Computed values

A sheet of GeSb2Se2Te2 (space group R3m) (1 layer) was studied in HSEsol (remark: doubtful), where its ionization potential equals 6.0 eV.
Within PBE, Ge3N8Si3 (space group C2) (remark: doubtful: it includes the strain energy of another functional's geometry) is found to have an energy of mixing from Ge3N4 and Si3N4 in the I-43d structure of 2.077 meV/atom.
Within r2SCAN, a (010) slab of BiNi3Sn3 (space group Cm) (8.2 Å thick film) is found to have a density of states within about 0.2 eV of the Fermi level of 0.638 states/eV per atom.
A (100) slab of FeNi3 (space group I4/mmm) (7.1 Å thick film) was studied in PBE, where its net moment equals 1.2 μB per atom.
Within PBEsol, the Sb_Si defect (site 1 of 3) in C2NbSi (space group P3m1) (substituted fraction x = 1/9) is found to have a density of states within about 0.4 eV of the Fermi level of 0.365 states/eV per atom.
Within PBE+D3(BJ), the P_Se defect (site 1 of 4) in MoS2Se2W (space group P3m1) (substituted fraction x = 1/12) is found to have a substitution energy of 1.2 eV.
A (110) slab of chalcopyrite copper aluminum disulfide (5.6 Å thick film) was studied in PBE (remark: doubtful: it includes the strain energy of another functional's geometry), where its surface energy equals 0.5 J/m².
Within LDA, the Se_Te defect in SiSnTe (space group P4/nmm) (substituted fraction x = 1/8) (remark: doubtful: it includes the strain energy of another functional's geometry) is found to have a substitution energy of -0.3 eV.
Within PET-MAD-S 1.6 (machine-learned potential), AgAu3La3Sn4 (space group Cm) is found to have a shear modulus (Hill average) of 31.10 GPa, a Young's modulus (Hill average) of 80.92 GPa, a highest zone-centre vibration of the computed cell of 169.2 cm⁻¹ and an energy of mixing from La3Ag4Sn4 and La3Au4Sn4 in the C2/m structure of -5.771 meV/atom.
Within PBEsol, the (11-20) surface of BiSb (space group R3m) (8.9 Å film) is found to have an ionization potential of 4.4 eV.
Within PBEsol, HZO (space group Pc) is found to have a volume of 11 Å³ per atom.
Within revPBE, the In_i⁰ defect in rocksalt indium nitride (space group Fm-3m) (supercell of 32 atoms) (remark: doubtful) is found to have a density of states within about 0.4 eV of the Fermi level of 0.167 states/eV per atom.
The Ta_Ti⁰ defect in Si4TaTi (space group Amm2) (supercell of 30 atoms) was studied in PBEsol, where its density of states within about 0.4 eV of the Fermi level equals 0.419 states/eV per atom.
A (11-20) slab of AuCu2In2Ni (space group P3m1) (8.8 Å thick film) was studied in LDA, where its computed band gap equals 0.0 eV.
A (11-20) slab of O3-type sodium chromium disulfide (7.1 Å thick film) was studied in BLYP (remark: doubtful: it includes the strain energy of another functional's geometry), where its surface energy equals 0.6 J/m².
Si3GeSn2 (space group Cm) was studied in r2SCAN, where its density of states within about 0.2 eV of the Fermi level equals 0.057 states/eV per atom.
Within PBE, Al8BaSr (space group C2/m) is found to have a density of 3.173 g/cm³, a mean distance to the nearest neighbour of 2.830 Å, a lattice constant a of 12.17 Å, a lattice constant b of 4.520 Å, a lattice constant c of 9.023 Å and a β of the conventional cell of 111.7 °.
A (101) slab of ThCr2Si2-type As2LaNi2 (7.6 Å thick film) was studied in PBEsol, where its density of states within about 0.2 eV of the Fermi level equals 0.828 states/eV per atom.
Within r2SCAN+SOC, a (001) slab of HfN2Ti (space group Pmmn) (12.5 Å thick film) is found to have a density of states within about 0.2 eV of the Fermi level of 0.527 states/eV per atom.
anatase titanium dioxide was studied in PBE, where its volume equals 12 Å³ per atom. When TiO2 (I41/amd) is measured, the volume is 11.37 Å³/atom (298 K, diffraction).
The (100) surface of Mg3Zn2HgO6 (space group C2) (9.8 Å film) was studied in r2SCAN+SOC, where its ionization potential equals 6.1 eV.
Within GLLB-SC, CdMgSTe (space group P3m1) is found to have a computed band gap of 1.6 eV.
The (110) surface of IrCuAl2 (space group P4/mmm) (4.2 Å film) was studied in PBEsol, where its computed band gap equals 0.0 eV.
NiPtSn2Zr2 (space group R3m) was studied in PBE, where its hole mass (harmonic mean over directions) equals 0.586 m_e, its shear modulus (Hill average) equals 66.56 GPa, its Young's modulus (Hill average) equals 170.2 GPa, its elastic constant C11 equals 214.7 GPa and its elastic constant C12 equals 85.80 GPa.
Within BKS (force field), a (110) slab of silica (space group I-4) (18.8 Å thick film) (remark: doubtful) is found to have a surface energy of 2.5 J/m². When SiO2 (amorphous) is measured, the mean surface energy is 0.27 J/m² (surface enthalpy).
Within LDA, the P_Si defect in chromium disilicide (space group P6422) (substituted fraction x = 1/18) (remark: doubtful: it includes the strain energy of another functional's geometry) is found to have a substitution energy of 0.8 eV.
Within rev-vdW-DF2, a sheet of W3Se4S2 (remark: doubtful: the cell and its end members may not have kept one structure) is found to have an energy of mixing from WS2 and WSe2 as such sheets of -2.053 meV/atom.
thallium fluoride-I (space group P4/nmm) was studied in rev-vdW-DF2, where its computed band gap equals 2.9 eV.
Within LDA, the (11-20) surface of Al2NP (space group P3m1) (7.0 Å film) is found to have a computed smallest direct gap of 1.459 eV.
Within PBE+D4, a (100) slab of AsIn3P2 (space group I-4m2) (6.3 Å thick film) is found to have an electron affinity of 4.6 eV.
Within PBE, Cd2Zn2SnGe3O12 (space group R3) is found to have a computed band gap of 1.3 eV.
Ag10SbPS8 (space group Cm) was studied in r2SCAN, where its density equals 5.939 g/cm³, its mean distance to the nearest neighbour equals 2.425 Å, its lattice constant a equals 12.21 Å, its lattice constant b equals 7.663 Å, its lattice constant c equals 8.897 Å and its β of the conventional cell equals 90.81 °.